Calculated properties

Formula; Space group; System; Theory; Remark; Result; experiment
Sr2ZnTe2F2; P-4m2; -; HSE06; -; "computed maximum gap around the Fermi energy 2.691 eV; computed E_gap (HOMO-LUMO) 2.691 eV"; -
Al4NP2As; Pmm2; neutral P vacancy (site 1 of 2), 32-atom cell; HSE06; doubtful: the moment doesn't fit the electron count, so bands are partly filled on this k-mesh; "computed maximum gap around the Fermi energy 0.506 eV; computed E_gap (HOMO-LUMO) 0.000 eV; net μ_spin per cell 0.500 μ_B; highest spin magnetic moment among all atomic sites 0.046 μ_B"; -
MgZn2S3; P31m; point defect As_S (next to 4 Zn), on 1 of 18 sublattice sites; HSE06; -; "computed maximum gap around the Fermi energy 2.663 eV; computed E_gap (HOMO-LUMO) 0.000 eV; net μ_spin per cell 1 μ_B; highest spin magnetic moment among all atomic sites 0.280 μ_B"; -
HfGe2Si3N8; R-3m; neutral N interstitial, 28-atom cell; HSE06; -; "computed maximum gap around the Fermi energy 1.226 eV; computed E_gap (HOMO-LUMO) 1.226 eV; net μ_spin per cell 1 μ_B; highest spin magnetic moment among all atomic sites 0.413 μ_B"; -
InPS3Se; P1; Tl substituting for In, 16.7% Tl; RS-DDH; -; "computed maximum gap around the Fermi energy 2.870 eV; computed E_gap (HOMO-LUMO) 2.870 eV"; -
Ge8S3Se4Te; Cm; point defect Li_Ge (site 5 of 8), on 1 of 24 sublattice sites; HSE06; doubtful: it relaxed to a cell whose proportions differ from the given one's by over 8%; "computed maximum gap around the Fermi energy 0.384 eV; computed E_gap (HOMO-LUMO) 0.000 eV"; -
KZnSb; P-6m2; Al substituting for Zn, 1 in 8; HSE06; -; "computed maximum gap around the Fermi energy 0.811 eV; computed E_gap (HOMO-LUMO) 0.000 eV"; -
SbN2F5; Immm; -; LC-ωPBE; -; "computed maximum gap around the Fermi energy 12.52 eV; computed E_gap (HOMO-LUMO) 12.52 eV"; -
SnGeSe4; P-42c; point defect V_Se^0, 24-atom supercell; TASK; -; "computed maximum gap around the Fermi energy 1.216 eV; computed E_gap (HOMO-LUMO) 1.216 eV"; -
BaCrS2; P4/nmm; point defect Cs_Ba, on 1 of 8 sublattice sites; HSE06; -; "computed maximum gap around the Fermi energy 1.044 eV; computed E_gap (HOMO-LUMO) 1.044 eV; net μ_spin per cell 1 μ_B; highest spin magnetic moment among all atomic sites 3.511 μ_B"; -
CsKCl2F2; I4mm; point defect K_Cs^0, 30-atom supercell; HISS; -; "computed maximum gap around the Fermi energy 5.355 eV; computed E_gap (HOMO-LUMO) 5.355 eV"; -
Sb2SeTe2; P-1; -; r²SCANh; -; "computed maximum gap around the Fermi energy 0.593 eV; computed E_gap (HOMO-LUMO) 0.593 eV"; Sb2SeTe2 (alloy, R-3m): band gap 0.24 eV (300 K, infrared transmission)